Task: estimate the SevenNet-0+D3(BJ) (machine-learned potential) result for AsSbSe$_{2}$Te in #160.
Answer: mean atomic volume 25.8 Å3/atom

Q: What does DFT (PBEsol) give for MnFe$_{2}$Ni$_{9}$ in #65 ((100) plane strained biaxially by -1.5%)?
A: The cell length a is 5.001 Å, the unit-cell edge length b is 14.61 Å, the c is 3.445 Å, the ρ$_{calc}$ is 9.167 g/cm^3, the average nearest-neighbor distance is 2.425 Å and the min. Ni–1NN distance is 2.421 Å.

Q: What does DFT (PBE) give for willemite-II Si$_{3}$N$_{4}$?
A: The calculated electronic band gap is 4.11 eV.
When Si3N4 (amorphous) is measured, the band gap is 5.0 eV (approximate value).

Task: estimate the GW (G₀W₀@PBEsol) result for MoSTe in R3m (+1.2% biaxial strain in the (0001) plane).
Answer: calculated direct band gap 1.713 eV

Q: What does DFT (PBEsol) give for FeB-type HfSi in #62?
A: The ρ$_{calc}$ is 10.28 g/cm^3, the average nearest-neighbor distance is 2.568 Å, the cell length a is 6.826 Å, the unit-cell edge length b is 3.759 Å, the c is 5.201 Å and the average distance from the Hf site to its 7 nearest neighbors is 2.733 Å.
As measured, it has a density of 10.27 g/cm³ (FeB type) and a = 6.889, b = 3.772, c = 5.223 Å (diffraction, on the paper's own axes).

Q: What does HSE06@PBE give for AlB3N4 in Pm (+2% uniaxial strain along [100], other dimensions held)?
A: The calculated electronic band gap is 4.33 eV.

Task: estimate the revTPSS result for Cr$_{3}$GaB$_{4}$ in #47.
Answer: DOS within ~0.2 eV of E$_{F}$ 0.530 states/eV per atom

Task: estimate the vdW-DF-cx result for ordered TiCl$_{1.5}$I$_{1.5}$ in #6 (ε_[010] = +2.25%, uniaxial).
Answer: mean atomic volume 30.4 Å3/atom

Q: What does DFT (PBE) give for ordered Hf$_{0.5}$Zr$_{0.5}$Mo$_{2}$N$_{3}$ in #146 ((0001) biaxial strain, ε$_{∥}$ = +1.6%, ε$_{⊥}$ = 0)?
A: The DOS within ~0.4 eV of E$_{F}$ is 0.455 states/eV per atom, the strain energy per atom is 10.88 meV atom⁻¹ and the ⟨σ$_{∥}$⟩ (tension positive) is 9.972 GPa.

Q: What does PET-OMat-S (machine-learned potential) give for K$_{6}$InAuS$_{4}$ in #148?
A: The polycrystalline shear modulus in the Voigt-Reuss-Hill approximation is 6.23 GPa, the aggregate Young's modulus Y (VRH) is 16.45 GPa, the elastic stiffness coefficient c$_{11}$ is 21.81 GPa, the elastic stiffness coefficient c$_{12}$ is 10.83 GPa, the elastic stiffness coefficient c$_{13}$ is 9.50 GPa and the elastic stiffness coefficient c$_{33}$ is 35.80 GPa.

Q: What does hybrid DFT (HSE06) give for a sheet of GeSnSe4 (remark: doubtful: the step to a band edge, which was taken from another method's bands, may not hold here)?
A: The calculated direct band gap is 1.029 eV.

Q: What does DFT (PBEsol) give for Pb$_{4}$SnSe$_{5}$ in #139?
A: The formation energy per atom is -0.52 eV atom⁻¹.

Task: estimate the DFT (r2SCAN) result for CsCl-type MgPd (ε_[001] = +2%, uniaxial).
Answer: calculated electronic band gap 0.00 eV

Q: What does WC give for TiNbAl$_{6}$ in #12?
A: The DOS within ~0.2 eV of E$_{F}$ is 0.320 states/eV per atom.

Q: What does PET-OMat-S (machine-learned potential) give for fcc Ag?
A: The polycrystalline shear modulus in the Voigt-Reuss-Hill approximation is 21.85 GPa, the aggregate Young's modulus Y (VRH) is 60.52 GPa, the elastic stiffness coefficient c$_{11}$ is 102.5 GPa, the elastic stiffness coefficient c$_{12}$ is 79.89 GPa, the elastic stiffness coefficient c$_{44}$ is 33.95 GPa and the Poisson's ratio (Voigt–Reuss–Hill average) is 0.385.
Experiment gives Ag (Fm-3m) a shear modulus of 30 GPa (bulk), a Young's modulus of 82.7 GPa (fcc), a C11 of 124 GPa (fcc, 298 K), a C12 of 89.7 GPa (single crystal, 293 K, isothermal), a C44 of 46 GPa (cubic, single crystal, 298 K) and a Poisson's ratio of 0.38 (bulk).

Q: What does rev-vdW-DF2 give for ReSSe in #164 ((0001) biaxial strain, ε$_{∥}$ = +2%, ε$_{⊥}$ = 0)?
A: The DOS within ~0.2 eV of E$_{F}$ is 0.696 states/eV per atom.

Q: What does hybrid DFT (HSE06) give for AlInO$_{3}$ in #155?
A: The calculated electronic band gap is 4.21 eV.

Task: estimate the DFT (r2SCAN) result for ordered Sn$_{0.125}$Si$_{0.375}$Ge$_{0.5}$ in #25 ((001) plane strained biaxially by -3%).
Answer: longest Sn bond length in the first coordination shell 2.583 Å and out-of-plane strain normal to (001) 2.196 %

Task: estimate the revTPSS result for CdHgSe2 in Pmn21.
Answer: calculated electronic band gap 0.00 eV

Task: estimate the DFT-LDA result for SbAs$_{7}$ in #6 ((100) biaxial strain, ε$_{∥}$ = +1.5%, ε$_{⊥}$ = 0).
Answer: DOS within ~0.2 eV of E$_{F}$ 0.103 states/eV per atom

Q: What does DFT (PBEsol) give for VNbO4 in Cmmm (+2% biaxial strain in the (010) plane)?
A: The total magnetic moment per atom is 0.31 μB/atom.

Q: What does GW (G₀W₀@PBE) give for ordered MoS$_{1.5}$Te$_{0.5}$ in #156 (under uniaxial strain of +1.5% in the [0001] direction, other dimensions fixed)?
A: The calculated electronic band gap is 0.90 eV.

Q: What does hybrid DFT (HSE06) give for PbGe$_{2}$C$_{3}$ in #156 (remark: doubtful: the pseudopotential, basis or grid may have caused an error)?
A: The calculated electronic band gap is 1.74 eV.

Task: estimate the DFT (PBEsol) result for gray antimony (Sb) (remark: doubtful).
Answer: DOS within ~0.4 eV of E$_{F}$ 0.193 states/eV per atom